formula	space group	functional	V/N [Å^3/atom]	experiment
Sc₂HfPt₃Ge₃	Amm2	r2SCAN	17.0	-
Ca₃ZrPd₄	P4/mmm	r2SCAN	21.0	-
FeCoNi₆	P4/mmm	r2SCAN	10.8	-
ScMgNi	Cmcm	r2SCAN	18.6	-
Ni₈CuB₂	C2/m	r2SCAN	9.8	-
Sr₅ZnGa₂	I4/mcm	r2SCAN	35.8	-
NbCoNiPt	Pmmm	r2SCAN	13.3	-
CuH₈C₁₀O₄F₆	P1̄	r2SCAN+rVV10	9.9	volume 10.74 Å³/atom (173 K, diffraction)
Ca₂RhPtN	P4/mmm	r2SCAN	18.3	-
Zr₂RuIn	P2/m	r2SCAN	19.9	-
Li₂NpO₃	Cmmm	r2SCAN+U	12.6	-
CuAsO4	C2/m	r2SCAN+rVV10	10.4	-